Calculated properties

compound; symmetry; method; remark; calculated Eg [eV]; measured
rhombohedral PbMg(BO3)2; R-3; HSE; -; 3.7; -
Ba3Bi2Se6; C2/m; r²SCAN; -; 1.0; -
tetragonal CdZnSn2As4; I-4; HSE06+D3; -; 0.7; -
Ca3V5O12; Ia-3d; HSE; -; 1.9; -
Y2Zr3Si4; P21/c; r²SCAN+rVV10; -; 0.0; -
monoclinic La12NbSb3O28; C2/m; r²SCANh; -; 4.8; -
monoclinic Ba2GeSi3O10; P2_1; HSE; -; 6.2; -
monoclinic Bi4Mn3ScO12; C2; HSE; -; 2.2; -
BeGeN2; Pmc21; HSE; -; 4.9; band gap = 4.9 eV (powder, diffuse reflectance)
hexagonal PrCuSn; P6_3mc; r²SCAN; 4f levels left out; 0.0; -
monoclinic CuMnO2; -; r²SCANh; -; 1.7; -
orthorhombic Cu2ZnTiSe4; Pmn2_1; HSE; -; 1.6; -